Computed values

BaMgSn$_{2}$O$_{6}$ [P4/mmm] was studied in LAK (remark: doubtful), where its orientationally averaged effective hole mass (harmonic average) equals 1.557 m_0.

half-Heusler LiAuSb (+1.5% uniaxial deformation along [110]) was studied in DFT-LDA, where its atomic volume equals 20.5 A^3/atom.

Within HSE06@PBE, La2BiAlO6 [C2/m] is found to have a calculated smallest valence-to-conduction band gap at the same k-point of 4.372 eV.

Mn$_{4}$O$_{3}$F$_{9}$ [C2] was studied in r2SCAN meta-GGA, where its total magnetic moment per atom equals 0.81 μ_B/atom.

Within DFT (PBEsol), CCTO (CCTO) ((111) in-plane biaxial strain of -1.5%) is found to have a DOS near E$_{F}$ (about ±0.4 eV) of 0.168 states/eV per atom, a near-E$_{F}$ spin polarization of 2.90 %, a maximum local spin moment of 0.533 Bohr magnetons, a strain-induced change in total energy of 5.675 meV/atom and an average in-plane stress (tensile positive) of -5.869 GPa. Measurements on CaCu3Ti4O12 (Im-3) find an ordered moment of 0.796 μB (for Cu, at 2 K, by neutron diffraction, on a single crystal).

spinel CdCr2S4 [Fd-3m] (-1% biaxial strain in the (001) plane) was studied in r2SCAN meta-GGA (remark: without LO-TO splitting), where its highest optical phonon frequency at Γ equals 391 cm^-1. When unstrained CdCr2S4 (cubic spinel, Fd-3m) is measured, the highest zone-centre phonon is 396 cm⁻¹ (single crystal, Raman scattering).

Li$_{2}$VSe$_{2}$ [Fmm2] ((001) in-plane biaxial strain of -1%) was studied in DFT (PBEsol), where its atomic volume equals 19.9 A^3/atom.

ottemannite Sn2S3 [Pnma] (+1% biaxial strain in the (010) plane) was studied in rVV10 (remark: doubtful), where its m$_{e}$* equals 0.81 m_0.

Within DFT (PBEsol), ordered Hf$_{0.5}$Zr$_{0.5}$SiO$_{4}$ [I$\bar{4}$m2] (at 6 gigapascals) is found to have a volume change of -2.505 %.

MnZnOS [P3m1] (uniaxial ε_[0001] = -2.25%, ε$_{⊥}$ = 0) was studied in SevenNet-l3i5 (machine-learned potential), where its strain-induced change in total energy equals 2.426 meV/atom and its σ (uniaxial, tension positive) equals -2.029 GPa.

CoMn [R$\bar{3}$m] was studied in revPBE (remark: doubtful), where its total magnetic moment per atom equals 0.55 μ_B/atom.

Within r2SCAN meta-GGA, V$_{3}$Pb [P6$_{3}$/mmc] (constrained to the V$_{3}$Sn lattice) is found to have a nearest-neighbor distance averaged over all atoms of 2.572 Å and a mean bond length between the Pb site and its 12 nearest neighbours of 2.852 Å.

Co$_{8}$Zn$_{5}$B$_{4}$ [Cmmm] was studied in DFT (PBE), where its ΔE$_{f}$ equals -0.18 eV per atom.

MgCd5S6 [P31m] (+1% uniaxial strain along [0001]) was studied in DFT (PBEsol), where its calculated smallest valence-to-conduction band gap at the same k-point equals 1.385 eV.

Within PW91, a sheet of SbGaSe2Te (+0.5% biaxial strain in its plane) (remark: doubtful) is found to have an ionisation energy of 4.62 eV.

Within PBE0@PBE, CaAl$_{2}$ZrO$_{6}$ [I$\bar{4}$2m] (at 5 gigapascals) is found to have a calculated smallest valence-to-conduction band gap at the same k-point of 5.376 eV.

Within r2SCAN meta-GGA, InAuH$_{2}$O$_{4}$ [Pm] is found to have a DOS near E$_{F}$ (about ±0.2 eV) of 0.284 states/eV per atom.

CuGaO2 [I4mm] (at 4 GPa) was studied in r2SCAN+D3(BJ)-ATM, where its Fermi-surface average of v$_{F}$ equals 3.793 10⁵ m/s.

Sc2GaAlN4 [Cm] (-3% biaxial strain in the (001) plane) was studied in DFT (PBE), where its largest N–ligand distance in the first coordination shell equals 2.572 Å and its ε$_{⊥}$ (normal to the (001) plane) equals 3.345 %.

ZrZn$_{3}$ [Pm$\bar{3}$m] was studied in DFT (PBEsol) (remark: without LO-TO splitting), where its highest optical phonon frequency at Γ equals 224 cm^-1.

Ti2CrCN2 [P-3m1] was studied in PW91, where its DOS near E$_{F}$ (about ±0.2 eV) equals 0.300 states/eV per atom, its near-E$_{F}$ spin polarization equals -13.82 % and its maximum local spin moment equals 2.296 Bohr magnetons.

Within HSE06@PBE, a two-dimensional crystal of calcium chloride (in-plane uniaxial ε = -1.5%, ⊥ shortest lattice translation) is found to have an ionisation energy of 9.21 eV.

Within PBE+D3, SnZnO$_{2}$ [P4mm] (remark: doubtful) is found to have an orientationally averaged effective hole mass (harmonic average) of 1.142 m_0.

ordered Cs$_{0.5}$Rb$_{0.5}$Ga$_{3}$ [Cm] was studied in SevenNet-l3i5 (machine-learned potential), where its lowest zone-center optical phonon frequency (negative if imaginary) equals 26.69 cm^-1.

LiMn2N2F2 [Cm] was studied in DFT (PBE) (remark: not the ground state), where its maximum local spin moment equals 3.763 Bohr magnetons and its orientationally averaged effective hole mass (harmonic average) equals 6.158 m_0.

ScAgF4 [R-3m] was studied in DFT (PBE), where its calculated band gap equals 2.50 eV.

ScNbSe$_{4}$ [P$\bar{6}$m2] was studied in PBE+D3(BJ), where its unit cell dimension a equals 3.456 Å, its c equals 12.82 Å, its volumetric mass density equals 5.681 g cm⁻³, its nearest-neighbor distance averaged over all atoms equals 2.644 Å, its d$_{min}$(Sc–first shell) equals 2.686 Å and its largest Sc–ligand distance in the first coordination shell equals 2.686 Å.

Within GFN1-xTB (tight binding), HfTi3O8 [C222] (+2.25% uniaxial strain along [100]) is found to have an atomic volume of 10.8 A^3/atom.

Within rVV10, nickel diiodide [C2/m] is found to have a unit cell dimension a of 6.890 Å, a b lattice parameter of 3.990 Å, a c of 6.469 Å, a volumetric mass density of 5.837 g cm⁻³, a nearest-neighbor distance averaged over all atoms of 2.761 Å and a β (conventional cell) of 90.16 degrees. In the lab, NiI2 (C2/m) shows a = 6.765, b = 3.919 Å (quoted from Kuindersma, on the paper's own axes). In the lab, NiI2 (CdCl2 type, R-3m) shows a density of 5.834 g/cm³ (298 K).

Within GW (G0W0@PBEsol), ordered Hf$_{0.5}$Zr$_{0.5}$O$_{2}$ [Pc] ((001) in-plane biaxial strain of -2.4%) is found to have a calculated smallest valence-to-conduction band gap at the same k-point of 5.822 eV.

Within DFT (PBE), FeCoPd [Pmm2] (constrained to the FeCoNi lattice) is found to have a DOS near E$_{F}$ (about ±0.2 eV) of 0.792 states/eV per atom, a near-E$_{F}$ spin polarization of -43.33 % and a maximum local spin moment of 2.660 Bohr magnetons.

Within DFT-LDA, In$_{2}$AlN$_{2}$Sb [P3m1] (remark: doubtful) is found to have a DOS near E$_{F}$ (about ±0.2 eV) of 0.194 states/eV per atom.